At the HSE03 level, Ni3Fe3CoMn in I4mm (remark: doubtful: it includes the strain energy of another functional's geometry) shows an E_mix (ref. Mn2Fe3Ni3 and Co2Fe3Ni3, both P4mm) of 11.21 meV per atom.
At the HSE06 level, the neutral Ca(Sr) defect in ordered Sr0.5Ca0.5Pd2In in P-6m2 (32-atom cell, chemical potentials of the pure elements) (remark: doubtful: it includes the strain energy of another functional's geometry) shows an E_form of -0.05 eV.
According to r2SCAN+SOC, the (100) face of Mo5Ta3 in I4mm (d_slab = 9.0 Å) has a DOS within ~0.2 eV of E_F of 0.723 states/eV per atom.
At the r2SCAN+SOC level, the (110) face of Al3Cu4W in P4/mmm (d_slab = 9.7 Å) (remark: doubtful: it includes the strain energy of another functional's geometry) shows a surface energy of 1.41 J m-2.
At the LDA level, the neutral Au(Pd) defect in In4AuPd in P4/mmm (24 atoms per supercell) shows a DOS within ~0.4 eV of E_F of 0.364 states/eV per atom.
According to r2SCAN, a neutral O interstitial in SrAg5 in F-43m (24-atom cell) has a maximum host-atom displacement of 0.541 angstrom.
At the r2SCAN level, the Cd(Zn) defect (6-fold site) in Zn2NiO4 in Imma (1/8 substitution) shows a DOS within ~0.4 eV of E_F of 0.312 states/eV per atom, a DOS spin polarization near E_F of 23.89 % and a maximum site-projected spin moment of 0.189 Bohr magnetons.
At the r2SCAN+D3(BJ)-ATM level, the Be(Ga) defect (site 2 of 2) in monoclinic digallium trisulfide in Cc (1/12 substitution) (remark: doubtful) shows a M_tot per cell of 0.345 Bohr magnetons and a maximum site-projected spin moment of 0.117 Bohr magnetons.
According to PBEsol, Al3Ag4 in Immm has a mean atomic volume of 16.1 Å³/atom.
According to PBEsol, the (001) face of Pt4CaGe2 in P42/mnm (d_slab = 5.9 Å) has a work function Φ of 4.48 eV.
According to r2SCAN, a neutral Nb vacancy (site 1 of 4) in Nb15Ru in Pm-3m (32-atom cell) has an average outward movement of the atoms coordinating the defect site of -0.124 angstrom and a maximum host-atom displacement of 0.124 angstrom.
According to LDA, the (11-20) face of ordered Mg0.25Cd0.75S0.75Se0.25 in P3m1 (d_slab = 8.3 Å) has an EA of 4.33 eV.
At the B3PW91 level, Ba3La3AsP2Se3 in Cm shows a mean atomic volume of 32.3 Å³/atom.
According to LDA, PbSnLa4O10 in P2/m has a hole eff. mass (directional harmonic avg.) of 1.757 m_e.
At the r2SCAN level, the Nb(W) defect (site 5 of 5) in MoW5N6 in P3m1 (1/20 substitution) shows a lattice constant a of 2.918 angstrom, a unit-cell parameter c of 19.11 angstrom, a mean distance between the dopant and its 4 nearest neighbours of 2.096 angstrom and a per-atom volume change ΔV/V_0 of 0.485 %.
According to rVV10, titanium trisulphide in Cmcm (remark: doubtful: the gap is so narrow that the bands may be inverted) has a hole eff. mass (directional harmonic avg.) of 0.711 m_e. Experiment gives TiS3 (P21/m) a hole mass of 0.37 m_e (along a, nano-ARPES).